- Heusler FeCo2Ge: SCAN magnetic moment 1.50 μB per atom; vs experimental value: net moment = 1.44 μB/atom
- trigonal H2NiO2 [P-3m1, No. 164], at a pressure of 0.5 GPa: rev-vdW-DF2 magnetic moment 0.40 μB per atom
- MnBi2Te4, sheet, -0.8% biaxial strain in its plane: HSE06 hybrid DFT magnetic moment 0.71 μB per atom
- TaVCo2 [P4/mmm]: DFT (PBEsol) magnetic moment 0.17 μB per atom
- LaTiO3 [P3m1], on the lattice of LaScO3: DFT (PBE) magnetic moment 0.20 μB per atom; vs experimental value: unstrained LaTiO3 (phase not stated): saturation moment per atom = 0.0014 μB (4.2 K, weak ferromagnet)
- monoclinic MoNbTi2O8 [C2/m, No. 12], under biaxial strain of -3% in the (010) plane: r2SCAN meta-GGA magnetic moment 0.25 μB per atom
- cubic Cs2TlFeF6 [Fm-3m, No. 225]: r2SCAN meta-GGA magnetic moment 0.50 μB per atom
- MnCl3 [P3212]: PBE0 (remark: not the ground state) magnetic moment 1.00 μB per atom
- Fe7Co4Ni3 [P4/mmm], -2.25% uniaxial strain along [001]: WC magnetic moment 2.00 μB per atom
- PdCoOTe [R3m]: r2SCAN meta-GGA magnetic moment 0.66 μB per atom
- Mn6Ga2CN [P4/mmm]: DFT (PBE) magnetic moment 0.71 μB per atom
- C14 Laves phase TiFe2 [P63/mmc], -0.8% biaxial strain in the (0001) plane: DFT-LDA (remark: doubtful) magnetic moment 0.25 μB per atom
- orthorhombic Cu2MnSn [Ama2, No. 40], ε = +1.5% along [100], all other strain components zero: DFT (PBEsol) (remark: not the ground state) magnetic moment 0.71 μB per atom; vs experimental value: unstrained Cu2MnSn (L21, Fm-3m): saturation moment per atom = 1.03 μB (spontaneous magnetisation at 4.2 or 5 K)
- MnNi2Zn [Pmmm], +4.5% shear strain between [010] and [100]: DFT (PBEsol) magnetic moment 1.09 μB per atom
- V3MoO6 [R3]: r2SCAN+rVV10 (remark: doubtful) magnetic moment 0.30 μB per atom
- orthorhombic VPF [Cmmm, No. 65]: DFT (PBEsol) (remark: not the ground state) magnetic moment 0.36 μB per atom
- orthorhombic CoSe [Cmcm, No. 63], under biaxial strain of -1% in the (001) plane: RPBE magnetic moment 0.00 μB per atom
- triclinic NaMnO2 [P-1, No. 2], under biaxial strain of -3% in the (001) plane: DFT (PBE) magnetic moment 0.00 μB per atom
- VSSe, free-standing 2D crystal: r2SCAN meta-GGA magnetic moment 0.33 μB per atom
- tetragonal Ni2Cu [I4/mmm, No. 139]: DFT (PBEsol) magnetic moment 0.31 μB per atom
- FeAl2O4 [Fd-3m], +1% uniaxial strain along [110]: DFT (PBE) magnetic moment 0.00 μB per atom
- Ca3NiTa2O9 [P-3m1]: PBE+U magnetic moment 0.13 μB per atom
- orthorhombic CoCu2Ni [Cmmm, No. 65], in the unit cell of CoPt2Ni: DFT (PBEsol) magnetic moment 0.56 μB per atom
- CrFeCoZn [F-43m]: DFT (PBEsol) magnetic moment 1.67 μB per atom
- MgFeClBr3, free-standing 2D crystal: WC magnetic moment 0.67 μB per atom
- monoclinic VPtTe4 [P2/m, No. 10], -2.4% uniaxial strain parallel to [100]: revPBE magnetic moment 0.28 μB per atom
- Sr4Fe3Au6In13 [P-6m2]: DFT (PBE) magnetic moment 0.27 μB per atom
- γ-Ni: DFT-LDA magnetic moment 0.60 μB per atom; vs experimental value: saturation moment per atom = 0.61 μB (fcc)
- hexagonal SnMoN2Br2 [P-6m2, No. 187]: WC (remark: doubtful) magnetic moment 0.17 μB per atom
- trigonal CaNiZnF6 [P-31c, No. 163]: PBE+U magnetic moment 0.22 μB per atom
- tetragonal Pb2TiTaO6 [P4/mmm, No. 123], -0.8% uniaxial strain parallel to [110]: SCAN (remark: doubtful) magnetic moment 0.07 μB per atom
- Co5Pd [Amm2], -1.5% biaxial strain in the (001) plane: AM05 magnetic moment 1.42 μB per atom